Calculated properties

Ca4GaSb (calcium gallium antimonide) in Pnma by hybrid DFT (HSE06) -> theoretical minimum vertical gap between the valence and conduction bands 0.34 eV, theoretical band gap including spin-orbit coupling 0.29 eV, theoretical min. direct gap (incl. SOC) 0.34 eV
Cs2MoI6 (cesium molybdenum iodide) in Fm-3m by hybrid DFT (HSE06) -> theoretical minimum vertical gap between the valence and conduction bands 0.46 eV
La3AgSnS7 (lanthanum silver tin sulfide) in P63 by hybrid DFT (HSE06) -> theoretical minimum vertical gap between the valence and conduction bands 3.09 eV, theoretical band gap including spin-orbit coupling 2.94 eV, theoretical min. direct gap (incl. SOC) 3.07 eV
SrBrCl in P21/m by hybrid DFT (HSE06) -> theoretical minimum vertical gap between the valence and conduction bands 6.27 eV, theoretical band gap including spin-orbit coupling 6.12 eV, theoretical min. direct gap (incl. SOC) 6.12 eV
ZnZrNb2O8 (zinc zirconium niobium oxide) in P2 by hybrid DFT (HSE06) -> theoretical minimum vertical gap between the valence and conduction bands 4.92 eV, theoretical band gap including spin-orbit coupling 4.85 eV
Rb2KIF6 in P-1 by hybrid DFT (HSE06) -> theoretical minimum vertical gap between the valence and conduction bands 5.04 eV, theoretical band gap including spin-orbit coupling 4.95 eV, theoretical min. direct gap (incl. SOC) 4.97 eV
BaCaCdSe3 (barium calcium cadmium selenide) in Cmcm by hybrid DFT (HSE06) -> theoretical minimum vertical gap between the valence and conduction bands 2.74 eV, theoretical band gap including spin-orbit coupling 2.62 eV, theoretical min. direct gap (incl. SOC) 2.62 eV
C36H28CuN2O2 in P-1 by r2SCAN+rVV10 -> theoretical minimum vertical gap between the valence and conduction bands 1.68 eV
PtS4F in P-1 by hybrid DFT (HSE06) -> theoretical minimum vertical gap between the valence and conduction bands 2.83 eV, theoretical band gap including spin-orbit coupling 2.61 eV, theoretical min. direct gap (incl. SOC) 2.81 eV
TiSb(PO4)3 in R3c by hybrid DFT (HSE06) -> theoretical minimum vertical gap between the valence and conduction bands 4.52 eV, theoretical band gap including spin-orbit coupling 4.53 eV, theoretical min. direct gap (incl. SOC) 4.53 eV
ZnNiPtO4 (zinc nickel platinum oxide) in Imma by hybrid DFT (HSE06) -> theoretical minimum vertical gap between the valence and conduction bands 2.22 eV, theoretical band gap including spin-orbit coupling 2.30 eV
BaLu2F8 (barium lutetium fluoride) in C2/m by hybrid DFT (HSE06) -> theoretical minimum vertical gap between the valence and conduction bands 9.60 eV, theoretical band gap including spin-orbit coupling 9.41 eV, theoretical min. direct gap (incl. SOC) 9.57 eV
Sb2Te3 in Fdd2 by hybrid DFT (HSE06) -> theoretical minimum vertical gap between the valence and conduction bands 0.34 eV, theoretical band gap including spin-orbit coupling 0.00 eV; vs expt.: Sb2Te3 (R-3m): band gap = 0.3 eV (300 K)
Rb2K5Au3O2 (rubidium potassium gold oxide) in I4/mmm by hybrid DFT (HSE06) -> theoretical minimum vertical gap between the valence and conduction bands 1.60 eV, theoretical band gap including spin-orbit coupling 1.47 eV, theoretical min. direct gap (incl. SOC) 1.55 eV
PmSmY2N4 (promethium samarium yttrium nitride) in P2/m by hybrid DFT (HSE06) (remark: 4f levels left out) -> theoretical minimum vertical gap between the valence and conduction bands 0.81 eV
BaGeF6 (barium hexafluorogermanate) in R-3 by hybrid DFT (HSE06) -> theoretical minimum vertical gap between the valence and conduction bands 8.71 eV, theoretical band gap including spin-orbit coupling 8.71 eV
βII-lithium zinc silicate by hybrid DFT (HSE06) -> theoretical minimum vertical gap between the valence and conduction bands 5.92 eV, theoretical band gap including spin-orbit coupling 5.88 eV
Cs2NiGeBr6 in Fm-3m by hybrid DFT (HSE06) -> theoretical minimum vertical gap between the valence and conduction bands 2.38 eV
BaAs2O6 in C2/c by GW (G0W0 from r2SCAN) -> theoretical minimum vertical gap between the valence and conduction bands 6.04 eV, quasiparticle renormalization factor Z at the VBM 0.78, QP renormalization factor Z_CBM 0.84, theoretical band gap including spin-orbit coupling 6.05 eV, theoretical min. direct gap (incl. SOC) 6.05 eV
C6H8ClNO in P21/c by hybrid DFT (HSE06) -> theoretical minimum vertical gap between the valence and conduction bands 4.35 eV, theoretical band gap including spin-orbit coupling 4.34 eV
CsNb4Cl11 (cesium niobium chloride) in Pmma by hybrid DFT (HSE06) -> theoretical minimum vertical gap between the valence and conduction bands 1.34 eV, theoretical band gap including spin-orbit coupling 1.31 eV
Mg2TiTa2O8 in C2/c by hybrid DFT (HSE06) -> theoretical minimum vertical gap between the valence and conduction bands 1.49 eV, theoretical band gap including spin-orbit coupling 1.40 eV
Rb3Ti3Te11 (rubidium titanium telluride) in P21/c by r2SCAN+rVV10 -> theoretical minimum vertical gap between the valence and conduction bands 0.40 eV, theoretical band gap including spin-orbit coupling 0.32 eV
C14H16CdCl4N2 in P21/c by hybrid DFT (HSE06) -> theoretical minimum vertical gap between the valence and conduction bands 3.43 eV, theoretical band gap including spin-orbit coupling 3.39 eV
C34H26O4 in P-1 by hybrid DFT (HSE06) -> theoretical minimum vertical gap between the valence and conduction bands 1.88 eV, theoretical band gap including spin-orbit coupling 1.85 eV
NaLi2AgS2 (sodium lithium silver sulfide) in Ibam by hybrid DFT (HSE06) -> theoretical minimum vertical gap between the valence and conduction bands 3.57 eV, theoretical band gap including spin-orbit coupling 3.46 eV
C18H20N2O4S2 in P-1 by hybrid DFT (HSE06) -> theoretical minimum vertical gap between the valence and conduction bands 4.12 eV, theoretical band gap including spin-orbit coupling 3.94 eV
NaAg2SeCl8 in P2/m by hybrid DFT (HSE06) -> theoretical minimum vertical gap between the valence and conduction bands 0.49 eV
monazite-type yttrium phosphate by GW (G0W0 from r2SCAN) -> theoretical minimum vertical gap between the valence and conduction bands 8.98 eV, quasiparticle renormalization factor Z at the VBM 0.80, QP renormalization factor Z_CBM 0.85, theoretical band gap including spin-orbit coupling 8.96 eV, theoretical min. direct gap (incl. SOC) 8.98 eV; vs expt.: YPO4 (I41/amd): optical gap = 8.55 eV (powder, 7 K, exciton peak in VUV luminescence excitation spectrum)
NaSmSiO4 in Pnma by DFT (r2SCAN) (remark: 4f levels left out) -> theoretical minimum vertical gap between the valence and conduction bands 4.91 eV
K2NaTlCl6 (potassium sodium thallium chloride) in P21/c by hybrid DFT (HSE06) -> theoretical minimum vertical gap between the valence and conduction bands 3.70 eV, theoretical band gap including spin-orbit coupling 3.63 eV, theoretical min. direct gap (incl. SOC) 3.69 eV
SrSnF6 in R-3m by hybrid DFT (HSE06) -> theoretical minimum vertical gap between the valence and conduction bands 7.27 eV, theoretical band gap including spin-orbit coupling 7.28 eV, theoretical min. direct gap (incl. SOC) 7.28 eV